Simulation summary

* CuAlCOCl4 in P-1, +1% uniaxial strain along [100], other dimensions held: r2SCAN+D3(BJ) (remark: doubtful: the cell may not be fully relaxed) calculated smallest direct gap 4.084 eV
* Ga₂O₁₁Si₃Sn in P1: DD-r2SCANH calculated smallest direct gap 6.726 eV
* ILi₂LuO₆ in R-3, under 8 GPa pressure: HSEsol calculated smallest direct gap 5.378 eV
* YHBrI in P63mc: DD-PBE0 calculated smallest direct gap 4.723 eV
* As₂H₂K₃RbZn₂ in Pm: EV93 calculated smallest direct gap 2.183 eV
* AsB in R-3m: GGA-PBEsol calculated smallest direct gap 1.916 eV; vs observed: AsB (F-43m): smallest direct gap = 4.12 eV (298 K, ellipsometry)
* FNTh in R-3m, (0001) biaxial strain, ε = +1.5%: DD-RSH-CAM calculated smallest direct gap 4.261 eV; vs observed: unstrained FNTh (R-3m): band gap = 3.0 eV (approximate experimental value)
* As₃BGa₂ in Imm2: HSE calculated smallest direct gap 1.616 eV